ThRh2 (P63/mmc), at 4.5 GPa by PBEsol => density of electronic states g(E) within roughly 0.2 eV on either side of the Fermi level 0.253 states/eV per atom
IrCuAl (Imma, #74), at 12 GPa by revPBE => density of electronic states g(E) within roughly 0.2 eV on either side of the Fermi level 0.492 states/eV per atom
MoWO5 (Amm2, #38) by PBE+rVV10L => density of electronic states g(E) within roughly 0.2 eV on either side of the Fermi level 0.323 states/eV per atom
GeBiGaS4 (I-4m2), at 1 GPa by LAK => density of electronic states g(E) within roughly 0.2 eV on either side of the Fermi level 0.055 states/eV per atom
CuZnS2 (Pmc2_1, #26), -0.75% uniaxial strain along [100] by PBE+D3 => density of electronic states g(E) within roughly 0.2 eV on either side of the Fermi level 0.656 states/eV per atom
Co2OS (R3m) by PBEsol => density of electronic states g(E) within roughly 0.2 eV on either side of the Fermi level 1.773 states/eV per atom, Fermi velocity averaged over the Fermi surface 1.063 10⁵ m/s, maximum site-projected spin moment 1.900 μB
MoReSe4 (P-6m2, #187) by LDA => density of electronic states g(E) within roughly 0.2 eV on either side of the Fermi level 0.612 states/eV per atom
CrNbC2 (P4/mmm, #123) by revPBE => density of electronic states g(E) within roughly 0.2 eV on either side of the Fermi level 0.534 states/eV per atom, Fermi velocity averaged over the Fermi surface 3.300 10⁵ m/s, spin polarisation of the electronic states near the Fermi level 41.18 %, shear modulus (VRH average) 165.1 GPa, isotropic Young's modulus in the Voigt–Reuss–Hill (VRH) scheme 405.0 GPa, elastic constant C11 487.2 GPa
ZrBi (P6_3/mmc, #194) by PBE => density of electronic states g(E) within roughly 0.2 eV on either side of the Fermi level 0.468 states/eV per atom
CsCl-type LaAg (Pm-3m, #221) by PBE+D3 => density of electronic states g(E) within roughly 0.2 eV on either side of the Fermi level 1.100 states/eV per atom, Fermi velocity averaged over the Fermi surface 4.454 10⁵ m/s
CoPd (R-3m, #166), on the lattice of CoCu by rSCAN => density of electronic states g(E) within roughly 0.2 eV on either side of the Fermi level 0.838 states/eV per atom, Fermi velocity averaged over the Fermi surface 4.632 10⁵ m/s, spin polarisation of the electronic states near the Fermi level -66.56 %, maximum site-projected spin moment 1.937 μB; vs measured: unstrained Co0.5Pd0.5 (alloy, Fm-3m): ordered moment 1.97 μB (for Co, magnetic diffuse neutron scattering)
NiPdGeSi (Pmn21) by revPBE => density of electronic states g(E) within roughly 0.2 eV on either side of the Fermi level 0.334 states/eV per atom
InScPI (P4mm), at 3 GPa by rev-vdW-DF2 => density of electronic states g(E) within roughly 0.2 eV on either side of the Fermi level 0.333 states/eV per atom, Fermi velocity averaged over the Fermi surface 3.933 10⁵ m/s
InPb3 (Fm-3m, #225) by PBEsol => density of electronic states g(E) within roughly 0.2 eV on either side of the Fermi level 0.606 states/eV per atom
beta′-MgAg, at 16 GPa by PBEsol => density of electronic states g(E) within roughly 0.2 eV on either side of the Fermi level 0.257 states/eV per atom, Fermi velocity averaged over the Fermi surface 13.21 10⁵ m/s, melting temperature 1837 K; vs measured: MgAg (Pm-3m) at ambient pressure: melting point 1093 K
NiAu (C2/m, #12), -3% biaxial strain in the (100) plane, other dimensions held by PBEsol => density of electronic states g(E) within roughly 0.2 eV on either side of the Fermi level 1.130 states/eV per atom, spin polarisation of the electronic states near the Fermi level -53.38 %, maximum site-projected spin moment 0.284 μB, mean in-plane stress σ_∥ (positive = tensile) -16.46 GPa